DFT results

crystal & symmetry & functional & volume [Å³ per atom] & measured \\
\hline
tricobalt tetroxide & C2/m, no. 12 & r2SCAN+U+rVV10 & 10.3 & Co3O4 (Fd-3m): volume = 9.37 Å³/atom (diffraction) \\
Nb9Ru4Os3 & Pm-3m & DFT (PBE) & 16.3 & - \\
chromium iron cobalt silicide CrFeCoSi & F4̄3m, no. 216 & DFT (PBE) & 11.0 & - \\
intermetallic BaPd₂Zn₃ & P6/mmm, no. 191 & DFT (r2SCAN) & 19.5 & - \\